DFT results

DFT (PBEsol) gives the (100) facet of thallium gallium selenide (I4/mcm, #140) (thickness t = 11.7 Å) a conduction band minimum below the vacuum level of 4.8 eV.
MACE-MPA-0+D3(BJ) (machine-learned potential) gives the (100) facet of ordered Mg0.4Zn0.6O (C2/m, #12) (thickness t = 3.4 Å) a γ_surf of 1.3 J/m².
optB88-vdW gives the (110) surface of HfTaC2 (P4/mmm) (6.8 Å film) a work function φ of 3.5 eV.
DFT-LDA predicts that a sheet of CdZnCl4 (P2/m) (1 layer) has an ionization potential of 8.1 eV.
r2SCAN+D3(BJ) gives S3Se2TeW3 (Cm, #8) a unit-cell parameter a of 5.663 Å, a lattice parameter b of 9.807 Å, a cell parameter along the c axis of 6.763 Å, a density of 8.585 g/cm³, a ⟨dNN⟩ of 2.472 Å and a cell angle beta (conventional cell) of 106.0 °.
DFT-LDA predicts that a neutral Pb vacancy in galena (PbS) (Fm-3m) (32-atom cell, Pb-rich) (remark: doubtful: it includes the strain energy of another functional's geometry) has a ΔEf of 2.7 eV.
DFT (PBE) predicts that Al2GaInNP3 (Pm, #6) has a density of 3.688 g/cm³, a ⟨dNN⟩ of 2.185 Å, a unit-cell parameter a of 6.558 Å, a lattice parameter b of 3.828 Å, a cell parameter along the c axis of 6.583 Å and a cell angle beta (conventional cell) of 109.8 °.
DFT-LDA predicts that a neutral Ir vacancy in IrCoAl4 intermetallic (P4/mmm, #123) (24 atoms per supercell) has a DOS within ~0.4 eV of EF of 0.418 states/eV per atom.
PW91 predicts that a sheet of BiSbTe3 has a conduction band minimum below the vacuum level of 4.1 eV.
DFT-LDA predicts that the (100) surface of RuGa3 (P42/mnm) (9.6 Å film) has a γ_surf of 2.2 J/m².
DFT (PBE) gives high quartz (silicon(IV) oxide) an atomic volume of 14 Å³/atom. Measurements on it find a volume of 13.23 Å³/atom (diffraction).
DFT (PBE) predicts that a neutral Se vacancy (site 4 of 5) in Cd5SSe5Zn (Pm, #6) (supercell size: 24 atoms, reference: pure elements) has a ΔEf of 2.7 eV.
PET-OMAD-S (machine-learned potential) gives the (11-20) facet of copper indium oxide (R3m, #160) (thickness t = 5.2 Å) a γ_surf of 0.8 J/m².
r2SCAN+rVV10 gives Hf3ZrN4 (Imm2) a theoretical bandgap energy of 0.0 eV.
r2SCAN meta-GGA gives a vanadium-for-Ti substitution in FeB-type titanium monosilicide (Pnma, #62) (x_V = 6.25%) a DOS within ~0.4 eV of EF of 0.399 states/eV per atom.
DFT (PBEsol) gives a B-for-C substitution (site 2 of 2) in AlC4Nb6Si (P-6m2, #187) (1/16 substitution) a ΔE_sub of 0.0 eV.
r2SCAN meta-GGA gives a neutral Cd vacancy in alpha-cadmium indium selenide (28 atoms per supercell) a mean outward relaxation of the nearest neighbours around the defect of -0.523 Å and a maximum change in position of a host atom of 0.708 Å.
MACE-MPA-0 (machine-learned potential) predicts that the (11-20) facet of YLuO3 (yttrium lutetium oxide) (P3m1, #156) (thickness t = 5.5 Å) has a γ_surf of 1.5 J/m².
RPBE gives the (001) facet of wulfenite (lead molybdenum oxide) (thickness t = 6.2 Å) an ionization potential of 7.0 eV.
DFT-LDA gives Sn substituting for Sc in Sc2O3 (R-3c) (25% Sn) (remark: doubtful: the moment doesn't fit the electron count, so bands are partly filled on this k-mesh) a total magnetization of the cell of 0.749 μB and a largest on-site spin moment of 0.431 μB.
DFT (PBEsol) predicts that CuYOS (R3m) has a heat of formation of -2.0 eV per atom.
r2SCAN meta-GGA gives Ag5CuSn2 intermetallic (Pm, #6) a DOS within ~0.4 eV of EF of 0.256 states/eV per atom.
GFN1-xTB (tight binding) gives P substituting for Ge (site 4 of 4) in SiGe7 (Cmm2) (under -1% of biaxial strain in the (110) plane, 1 in 28) a theoretical energy of the lowest unoccupied state relative to the highest occupied state of 0.000 eV.
PBE+D3(BJ) gives NbSnS4 (niobium tin sulfide) (C2/m, #12) an atomic volume of 21 Å³/atom.
DFT (PBE) predicts that the (001) facet of Ta2NbC3 (tantalum niobium carbide) (I4/mmm, #139) (thickness t = 13.3 Å) has a DOS within ~0.2 eV of EF of 0.297 states/eV per atom.
DFT (PBEsol) gives the (100) surface of HfZrTi2N2 (Cmmm) (3.5 Å film) a γ_surf of 2.3 J/m².
DFT-LDA gives AlInNSb (R3m, #160) a heat of formation of -0.1 eV per atom.
DFT (PBEsol) gives a Cd-for-Mg substitution in Mg2VBr6 (magnesium vanadium bromide) (P-31m, #162) (1/6 substitution) a total magnetization of the cell of 9.001 μB and a largest on-site spin moment of 2.577 μB.
HSEsol predicts that La4CuNiO8 (lanthanum copper nickel oxide) (Cmmm, #65) has a largest on-site spin moment of 0.672 μB.
r2SCAN+rVV10 gives a 2D form of ordered Sn0.5Ge0.5SSe (Pm, #6) (3L) (remark: doubtful) an ionization potential of 5.8 eV.
HSE06 hybrid DFT predicts that ordered Mg0.25Zn0.75S (P-43m, #215) has a theoretical bandgap energy of 3.5 eV. In the lab, Mg0.25Zn0.75S (alloy, P63mc) shows a band gap of 3.95 eV (film, 300 K, optical transmission).
PBE+D3(BJ) gives a neutral Zn vacancy in CuZnCl4 (copper zinc chloride) (P-4m2, #115) (24 atoms per supercell) (remark: doubtful: the run may have ended in a false, metastable or unconverged electronic or spin state) a DOS within ~0.4 eV of EF of 0.906 states/eV per atom, a spin polarization around the Fermi energy of -21.23 %, a total magnetization of the cell of 3.098 μB and a largest on-site spin moment of 0.386 μB.